Simulation summary

Co5Ge in Cmmm by BEEF-vdW → calculated E_gap 0.00 eV
tellurite (tellurium(IV) oxide) by HSE06+D3 → calculated E_gap 3.45 eV; vs experimental value: optical gap 3.7 eV (optical absorption)
18R-tin(IV) selenide, 2 GPa by HSE06+D3(BJ) → calculated E_gap 1.06 eV; vs experimental value: SnSe2 (phase not stated) at ambient pressure: band gap 1.0 eV (indirect, bulk)
CsRuO3 in P21/c by r2SCAN0 (remark: not the ground state; doubtful) → calculated E_gap 3.26 eV